| Formula | Space group | System | Theory | Volume per atom [Å³ per atom] | measured |
|---|---|---|---|---|---|
| Ti8Fe6IrPt | I4/mmm | - | PET-MAD-S 1.6 (machine-learned potential) | 13.3 | - |
| TiCu7 | Fm-3m, cubic | - | PET-OMat-S (machine-learned potential) | 12.6 | - |
| AgCu5 | P-3m1 | - | PBEsol | 12.5 | - |
| SrMg3PbN4 | Cm, monoclinic | -1.5% uniaxial strain along [001] | PBEsol | 14.6 | - |
| RuCoNi2Si8 | R-3m | - | HISS | 12.9 | - |
| KLiWO4 | I-4, tetragonal | - | PBEsol | 18.9 | - |
| C6H9TlF3NO | P21/c, monoclinic | - | optPBE-vdW | 10.2 | - |
| Sb6SeS5 | P1 | at 2 GPa | r2SCAN+D3(BJ) | 25.4 | - |
| TaTe2 | Fmm2, orthorhombic | - | HSE06+D3(BJ) | 24.8 | TaTe2 (C2/m): volume = 26.32 Å³/atom (diffraction) |
| In3Ga3PAs5 | R3, rhombohedral | -1% uniaxial strain along [0001] | PBEsol | 24.8 | - |
| CaFeIrGe2 | I-4m2, tetragonal | - | LDA | 16.4 | - |
| Co5Cu | P-6m2 | - | r2SCAN | 10.8 | - |